{"compound": "TaSi₂", "space_group": "No. 63", "expt.": "TaSi2 (P6422): volume 14.47 Å³/atom (diffraction)", "method": "LDA", "volume [A^3/atom]": 14.5}